Calculated properties

orthorhombic ordered Ga0.2Al0.8N (No. 44) by PBE → computed largest spacing between adjacent energy levels near the Fermi level 3.205 eV, computed ε(lowest unoccupied) − ε(highest occupied) 3.205 eV
rocksalt LiCl, neutral H_i, 32-atom supercell by MS2 → computed largest spacing between adjacent energy levels near the Fermi level 2.971 eV, computed ε(lowest unoccupied) − ε(highest occupied) 2.469 eV; vs measured: undoped LiCl (Fm-3m): band gap = 9.4 eV
zincblende CdS (No. 216), neutral Cd_i, 32-atom supercell by PBE → computed largest spacing between adjacent energy levels near the Fermi level 0.747 eV, computed ε(lowest unoccupied) − ε(highest occupied) 0.698 eV; vs measured: undoped CdS (sphalerite, F-43m): band gap = 2.42 eV (298 K)
BN, Si_B in a sheet, with 6.25% silicon by PBEsol → computed largest spacing between adjacent energy levels near the Fermi level 1.531 eV, computed ε(lowest unoccupied) − ε(highest occupied) 1.531 eV
Y3Sc2InN6 (P3m1), Sr substituting for Y (site 3 of 3), 1 in 9 by optB88-vdW → computed largest spacing between adjacent energy levels near the Fermi level 0.689 eV, computed ε(lowest unoccupied) − ε(highest occupied) 0.000 eV
orthorhombic tungsten oxide (WO3) (No. 59), Nb_W, 1-in-8 doping, with -1% equibiaxial strain parallel to (100) by HSE03 (remark: doubtful: the moment doesn't fit the electron count, so bands are partly filled on this k-mesh) → computed largest spacing between adjacent energy levels near the Fermi level 1.688 eV, computed ε(lowest unoccupied) − ε(highest occupied) 0.000 eV, net spin magnetic moment per cell 0.500 μB, maximum atom-resolved spin moment 0.079 μB; vs measured: undoped WO3 (monoclinic, P21/c): band gap = 2.61 eV (powder, UV-vis diffuse reflectance)
zincblende BAs, neutral V_B, 54-atom supercell by r²SCAN → computed largest spacing between adjacent energy levels near the Fermi level 0.830 eV, computed ε(lowest unoccupied) − ε(highest occupied) 0.000 eV; vs measured: undoped BAs (zincblende, F-43m): band gap = 1.82 eV
trigonal ordered In0.75Ga0.25Se0.5S0.5 (No. 156), neutral V_Se (site 2 of 2), 32-atom supercell by LDA → computed largest spacing between adjacent energy levels near the Fermi level 0.446 eV, computed ε(lowest unoccupied) − ε(highest occupied) 0.446 eV
orthorhombic iron niobium oxide (FeNbO4) (No. 22), Mn_Fe, substitution level 1/8 by PBEsol+U → computed largest spacing between adjacent energy levels near the Fermi level 1.339 eV, computed ε(lowest unoccupied) − ε(highest occupied) 1.339 eV; vs measured: undoped FeNbO4 (phase not stated): optical gap = 2.05 eV (indirect, photoelectrolysis quantum efficiency)
trigonal B2NP (No. 156), neutral N_P, 36-atom supercell by HSE06 → computed largest spacing between adjacent energy levels near the Fermi level 1.523 eV, computed ε(lowest unoccupied) − ε(highest occupied) 1.523 eV
orthorhombic ordered Sn0.5Si0.5O2 (No. 65), neutral Sn_Si, 24-atom simulation cell, +0.8% equibiaxial strain parallel to (001), a {001} plane of the underlying tetragonal lattice by HSE06@PBE → computed largest spacing between adjacent energy levels near the Fermi level 4.096 eV, computed ε(lowest unoccupied) − ε(highest occupied) 4.096 eV
n = 2 Ruddlesden–Popper Sr3Ti2O7 by PBE → computed largest spacing between adjacent energy levels near the Fermi level 1.909 eV, computed ε(lowest unoccupied) − ε(highest occupied) 1.909 eV; vs measured: band gap = 3.44 eV (powder, 295 K, diffuse reflectance)
SnSi5C6 (P3m1), neutral Si-on-C antisite (site 5 of 6), 48-atom cell by r²SCAN → computed largest spacing between adjacent energy levels near the Fermi level 0.512 eV, computed ε(lowest unoccupied) − ε(highest occupied) 0.512 eV
rhombohedral cadmium chloride (CdCl2) (No. 166), Sb_Cd, with 25% antimony by HSE06@PBE → computed largest spacing between adjacent energy levels near the Fermi level 1.811 eV, computed ε(lowest unoccupied) − ε(highest occupied) 1.419 eV, net spin magnetic moment per cell 1 μB, maximum atom-resolved spin moment 0.346 μB; vs measured: undoped CdCl2 (R-3m): band gap = 6.4 eV (single crystal, near-normal-incidence reflectance)
TaNbO5 (Pm), neutral O vacancy (site 1 of 5), 28-atom cell by PBE (remark: doubtful: the moment doesn't fit the electron count, so bands are partly filled on this k-mesh) → computed largest spacing between adjacent energy levels near the Fermi level 1.915 eV, computed ε(lowest unoccupied) − ε(highest occupied) 0.000 eV
CsLiSO4 (P63), neutral O vacancy (5-fold site), 28-atom cell by PBE0@PBE → computed largest spacing between adjacent energy levels near the Fermi level 5.905 eV, computed ε(lowest unoccupied) − ε(highest occupied) 5.905 eV